We ran DFT (PBEsol) on Ge3O8Sn in C2/m and found that its formation energy is -1.76 eV per atom.
We ran SevenNet-l3i5 (machine-learned potential) on TaNbO5 in C2/m and found that its formation energy is -2.68 eV per atom.
We ran SCAN on a two-dimensional (2D) nanosheet of FeOCl-type titanium nitride iodide (1L) (remark: doubtful: it includes the strain energy of another functional's geometry) and found that its formation energy is -1.45 eV per atom.
We ran SevenNet-0 (machine-learned potential) on Li4Mg in C2/m and found that its formation energy is -0.02 eV per atom.
We ran WC on anti-rutile dititanium nitride (remark: doubtful: it includes the strain energy of another functional's geometry) and found that its formation energy is -1.47 eV per atom. In experiments on it, the formation enthalpy is -397.4 kJ/mol (handbook value quoted as experimental).
We ran r2SCAN meta-GGA on Ag2AlInO16W4 in P2 and found that its formation energy is -2.11 eV per atom.
We ran DFT (PBE) on GeN4SiSn in Pm (remark: doubtful: it includes the strain energy of another functional's geometry) and found that its formation energy is -0.12 eV per atom.
We ran DFT (PBEsol) on In2GaSb3 in P3m1 and found that its formation energy is -0.07 eV per atom.
We ran PET-OMat-S (machine-learned potential) on ZrTiInC in P-6m2 and found that its formation energy is -0.69 eV per atom.
We ran PET-OMat-S+D3(BJ) (machine-learned potential) on MoS4W in Pmmn and found that its formation energy is -0.98 eV per atom.
When In3La in Pm-3m is calculated with DFT-LDA (remark: doubtful: it includes the strain energy of another functional's geometry), the formation energy is -0.55 eV per atom. In experiments on it, the formation enthalpy is -209 kJ/mol (AuCu3 type, 298 K, calorimetry).
We ran MACE-MPA-0 (machine-learned potential) on Co2Fe2Mn2PdPt in R3m and found that its formation energy is 0.04 eV per atom.
We ran DFT (PBEsol) on B3LiS6Sr in Cc (remark: doubtful: it includes the strain energy of another functional's geometry) and found that its formation energy is -0.91 eV per atom.
We ran r2SCAN meta-GGA on CoNi2Si6 in Immm (remark: doubtful: it includes the strain energy of another functional's geometry) and found that its formation energy is -0.42 eV per atom.
When CuO2Sn in P4mm is calculated with DFT-LDA (remark: doubtful: it relaxed to a cell whose proportions differ from the given one's by over 8%), the formation energy is -1.00 eV per atom.
When HfMoSi8TiZr in P2 is calculated with DFT (PBEsol) (remark: doubtful: it includes the strain energy of another functional's geometry), the formation energy is -0.60 eV per atom.
We ran DFT-LDA on KS2Sb in C2/c (remark: doubtful: it includes the strain energy of another functional's geometry) and found that its formation energy is -0.81 eV per atom.
When Ba2ZrSnO6 in Fm-3m is calculated with DFT (PBEsol), the formation energy is -2.91 eV per atom.
When As4In5Sb in I-4m2 is calculated with PBE+D3 (remark: doubtful: it includes the strain energy of another functional's geometry), the formation energy is -0.22 eV per atom.
When spinel ZIS is calculated with PBEsol+D3, the formation energy is -0.76 eV per atom.
When Pt6AgAu5 in I4mm is calculated with DFT (PBEsol), the formation energy is 0.01 eV per atom.
When titanium orthosilicate in P21 is calculated with DFT (PBE) (remark: doubtful: it includes the strain energy of another functional's geometry), the formation energy is -2.92 eV per atom.
When Al2CoCu in P4/mmm is calculated with r2SCAN meta-GGA (remark: doubtful: it includes the strain energy of another functional's geometry), the formation energy is -0.40 eV per atom.
We ran SevenNet-0 (machine-learned potential) on AlBiO3 in R-3 and found that its formation energy is -2.09 eV per atom.